Calculations on Pb<sub>3</sub>ZrTi<sub>2</sub>O<sub>9</sub> (lead zirconium titanium oxide) (Pm) (uniaxial strain ∥ [010]: -1.5%) with PBEsol yield a lattice constant a of 5.851 Å, a b-axis length of 3.900 Å, a lattice parameter c of 8.970 Å, a density of 7.966 g/cm3, an average nearest-neighbour interatomic distance of 2.014 Å and a distance from zirconium to the closest atom in its first coordination shell of 1.957 Å.
Calculations on Ba<sub>10</sub>As<sub>5</sub>ClBr<sub>4</sub> (R-3m) with PBEsol yield a lattice constant a of 4.723 Å, a lattice parameter c of 115.6 Å, a density of 4.692 g/cm3 and an average nearest-neighbour interatomic distance of 3.283 Å.
With PBE, we obtain for an atomically thin sheet of TiSnS<sub>4</sub> (titanium tin sulfide) a lattice constant a of 3.552 Å, a b-axis length of 6.306 Å, an average nearest-neighbour interatomic distance of 2.485 Å, a thickness t measured between outermost atomic centres of 2.902 Å, a distance from sulfur to the closest atom in its first coordination shell of 2.454 Å and a distance from S to its farthest first-shell neighbor of 2.627 Å.
Calculations on PbIrPAs (P3m1) with r²SCAN yield a lattice constant a of 3.731 Å, a lattice parameter c of 8.323 Å, a density of 8.364 g/cm3, an average nearest-neighbour interatomic distance of 2.418 Å, a distance from phosphorus to the closest atom in its first coordination shell of 2.244 Å and a distance from P to its farthest first-shell neighbor of 2.244 Å.
Calculations on HfVSiGe (Pmm2) with PBEsol yield a lattice constant a of 2.961 Å, a b-axis length of 8.321 Å, a lattice parameter c of 5.108 Å, a density of 8.710 g/cm3, an average nearest-neighbour interatomic distance of 2.617 Å and a distance from hafnium to the closest atom in its first coordination shell of 2.821 Å.
Calculations on Zr<sub>3</sub>MoN<sub>4</sub> (zirconium molybdenum nitride) (P-6m2) with r²SCAN yield a lattice constant a of 3.100 Å, a lattice parameter c of 11.07 Å, a density of 7.675 g/cm3 and an average nearest-neighbour interatomic distance of 2.234 Å.
Calculations on anatase-type ZrO<sub>2</sub> (+1% equibiaxial strain in (001)) with PBEsol yield a lattice constant a of 4.041 Å, a lattice parameter c of 10.53 Å, a density of 4.762 g/cm3, an average nearest-neighbour interatomic distance of 2.080 Å, a distance from zirconium to the closest atom in its first coordination shell of 2.080 Å and a distance from Zr to its farthest first-shell neighbor of 2.137 Å. Experiment gives unstrained ZrO2 (phase not stated) a density of 5.89 g/cm³.
Calculations on NiAs-type CrTe (P63/mmc) with PBE yield a lattice constant a of 4.117 Å, a lattice parameter c of 6.262 Å, a density of 6.490 g/cm3, an average nearest-neighbour interatomic distance of 2.846 Å, a distance from tellurium to the closest atom in its first coordination shell of 2.846 Å and a distance from Te to its farthest first-shell neighbor of 2.846 Å. In the lab, it shows a = 3.989, c = 6.223 Å (NiAs type).
With PBE, we obtain for vacancy-ordered double perovskite Cs2SnCl6 (Fm-3m) a lattice constant a of 10.73 Å, a density of 3.206 g/cm3, an average nearest-neighbour interatomic distance of 2.772 Å, a distance from cesium to the closest atom in its first coordination shell of 3.801 Å and a distance from Cs to its farthest first-shell neighbor of 3.801 Å. In the lab, it shows a = 10.355 Å (powder, diffraction).
Calculations on PbTiO<sub>2</sub>S (P4/mmm) (pressure: 7.5 GPa) with PBEsol yield a lattice constant a of 3.877 Å, a lattice parameter c of 4.762 Å, a density of 7.405 g/cm3, an average nearest-neighbour interatomic distance of 2.187 Å, a distance from sulfur to the closest atom in its first coordination shell of 2.381 Å and a distance from S to its farthest first-shell neighbor of 2.381 Å.
Calculations on Ag5CoO4 (Pmn21) with PBE+U yield a lattice constant a of 9.491 Å, a b-axis length of 5.707 Å and a lattice parameter c of 5.764 Å.
Calculations on In<sub>2</sub>SeS (P-6m2) (-0.8% equibiaxial strain in (0001)) with PBE+D3(BJ) yield a lattice constant a of 3.913 Å, a lattice parameter c of 16.50 Å, a density of 5.170 g/cm3, an average nearest-neighbour interatomic distance of 2.585 Å, a distance from indium to the closest atom in its first coordination shell of 2.540 Å and a distance from In to its farthest first-shell neighbor of 2.789 Å.
With PBEsol, we obtain for TiNb2MoC2 (Cm) a lattice constant a of 11.05 Å, a b-axis length of 3.064 Å, a lattice parameter c of 5.275 Å, a density of 7.476 g/cm3, an average nearest-neighbour interatomic distance of 2.134 Å and a β (conventional cell) of 118.4 deg.
Calculations on Fe<sub>3</sub>Co<sub>2</sub>Pd<sub>2</sub> intermetallic (R3m) with LDA yield a lattice constant a of 2.576 Å, a lattice parameter c of 42.86 Å, a density of 10.08 g/cm3, an average nearest-neighbour interatomic distance of 2.454 Å, a distance from iron to the closest atom in its first coordination shell of 2.376 Å and a distance from Fe to its farthest first-shell neighbor of 2.620 Å.
Calculations on Fe3CoB4 (Pm) (-2.4% uniaxial strain along [010]) with PBEsol yield a lattice constant a of 3.954 Å, a b-axis length of 2.892 Å, a lattice parameter c of 5.345 Å, a density of 7.327 g/cm3, an average nearest-neighbour interatomic distance of 1.938 Å and a distance from boron to the closest atom in its first coordination shell of 1.777 Å.
Calculations on L10 NiCu with PBEsol yield a lattice constant a of 2.465 Å, a lattice parameter c of 3.546 Å, a density of 9.425 g/cm3, an average nearest-neighbour interatomic distance of 2.465 Å and a minimum nearest-neighbour distance for Ni of 2.465 Å.
Calculations on ScTaO<sub>4</sub> (scandium tantalum oxide) (Cmc2<sub>1</sub>) (uniaxial strain ∥ [010]: -1.5%) with r²SCAN yield a lattice constant a of 3.753 Å, a b-axis length of 15.41 Å, a lattice parameter c of 5.231 Å, a density of 6.366 g/cm3, an average nearest-neighbour interatomic distance of 1.959 Å and a distance from scandium to the closest atom in its first coordination shell of 2.081 Å.
With PBE+U, we obtain for Ca<sub>3</sub>BiCoO<sub>6</sub> (calcium bismuth cobalt oxide) (R-3c) a lattice constant a of 9.259 Å and a lattice parameter c of 11.44 Å.
Calculations on Ga<sub>2</sub>NCl (P-6m2) with rev-vdW-DF2 yield a lattice constant a of 3.255 Å, a lattice parameter c of 17.77 Å, a density of 3.847 g/cm3, an average nearest-neighbour interatomic distance of 2.218 Å, a distance from chlorine to the closest atom in its first coordination shell of 2.556 Å and a distance from Cl to its farthest first-shell neighbor of 2.556 Å.
Calculations on TaMo<sub>7</sub> intermetallic (C2/m) (pressure: 8 GPa) with r²SCAN yield a lattice constant a of 5.450 Å, a b-axis length of 8.882 Å, a lattice parameter c of 5.435 Å, a density of 11.42 g/cm3, an average nearest-neighbour interatomic distance of 2.707 Å and a distance from tantalum to the closest atom in its first coordination shell of 2.718 Å.
With PBE, we obtain for LiAg<sub>2</sub>Al intermetallic (P4/mmm) (+1.5% equibiaxial strain in (001)) a lattice constant a of 3.262 Å, a lattice parameter c of 6.133 Å, a density of 6.353 g/cm3, an average nearest-neighbour interatomic distance of 2.767 Å, a distance from lithium to the closest atom in its first coordination shell of 2.764 Å and a distance from Li to its farthest first-shell neighbor of 2.764 Å.
Calculations on VNi5Cd2C2 (P4/mbm) with PBE yield a lattice constant a of 9.341 Å and a lattice parameter c of 2.705 Å.
With PBE, we obtain for Sn<sub>4</sub>S<sub>3</sub>Se (R-3m) (pressure: 1.5 GPa) a lattice constant a of 4.136 Å, a lattice parameter c of 40.50 Å, a density of 5.397 g/cm3, an average nearest-neighbour interatomic distance of 2.914 Å and a mean bond length between the Sn site and its 6 nearest neighbours of 2.924 Å.
With PBEsol, we obtain for ZrPtSi<sub>2</sub> (zirconium platinum silicide) (Pmc2<sub>1</sub>) a lattice constant a of 3.049 Å, a b-axis length of 6.920 Å, a lattice parameter c of 6.140 Å, a density of 8.778 g/cm3, an average nearest-neighbour interatomic distance of 2.548 Å and a distance from silicon to the closest atom in its first coordination shell of 2.456 Å.
With PBE, we obtain for PbSnPBi (R3m) (pressure: 2 GPa) a lattice constant a of 4.809 Å, a lattice parameter c of 19.31 Å, a density of 7.289 g/cm3, an average nearest-neighbour interatomic distance of 2.789 Å, a distance from tin to the closest atom in its first coordination shell of 2.808 Å and a distance from Sn to its farthest first-shell neighbor of 3.007 Å.
With PBE+D3(BJ), we obtain for beta-Nb<sub>3</sub>Br<sub>8</sub> (+1% equibiaxial strain in (0001)) a lattice constant a of 7.125 Å, a lattice parameter c of 38.37 Å, a density of 5.422 g/cm3, an average nearest-neighbour interatomic distance of 2.625 Å, a distance from niobium to the closest atom in its first coordination shell of 2.565 Å and a distance from Nb to its farthest first-shell neighbor of 2.880 Å. When unstrained Nb3Br8 (β, R-3m) is measured, a = 7.08, c = 38.975 Å and the density is 5.404 g/cm³ (X-ray density).
With PBE, we obtain for CoB2Si12 (Imma) a lattice constant a of 7.093 Å, a b-axis length of 11.41 Å and a lattice parameter c of 11.17 Å.
With PBE, we obtain for alpha-berlinite (AlPO<sub>4</sub>) a lattice constant a of 5.062 Å, a lattice parameter c of 11.17 Å, a density of 2.451 g/cm3 and an average nearest-neighbour interatomic distance of 1.574 Å. In experiments on it, a = 4.942, c = 10.97 Å (berlinite (α-quartz type), 298 K, X-ray diffraction) and the density is 2.56 g/cm³ (berlinite).
With rVV10, we obtain for CrNbS<sub>4</sub> (chromium niobium sulfide) (P-6m2) (+1% equibiaxial strain in (0001)) (remark: doubtful) a lattice constant a of 3.269 Å, a lattice parameter c of 12.08 Å, a density of 4.058 g/cm3, an average nearest-neighbour interatomic distance of 2.424 Å, a distance from niobium to the closest atom in its first coordination shell of 2.480 Å and a distance from Nb to its farthest first-shell neighbor of 2.480 Å.
With PBEsol, we obtain for Zn2SnGeN4 (Pc) (+2% uniaxial strain along [100]) a lattice constant a of 5.441 Å, a b-axis length of 6.551 Å, a lattice parameter c of 5.606 Å, a density of 6.284 g/cm3, an average nearest-neighbour interatomic distance of 1.953 Å and a distance from germanium to the closest atom in its first coordination shell of 1.876 Å.
Calculations on YCo<sub>4</sub>B (yttrium cobalt boride) (P6/mmm) (spin polarization neglected) with PBE yield a lattice constant a of 4.948 Å, a lattice parameter c of 6.871 Å, a density of 7.648 g/cm3 and an average nearest-neighbour interatomic distance of 2.253 Å. Measurements on YCo4B (CeCo4B type, P6/mmm) find a = 5.026 Å (298 K).
With PBEsol, we obtain for Ga<sub>3</sub>Al<sub>5</sub>N<sub>3</sub>As<sub>5</sub> (Cm) (+1.5% equibiaxial strain in (100)) a lattice constant a of 23.10 Å, a b-axis length of 3.868 Å, a lattice parameter c of 6.735 Å, a density of 4.200 g/cm3, an average nearest-neighbour interatomic distance of 2.155 Å and a distance from gallium to the closest atom in its first coordination shell of 1.935 Å.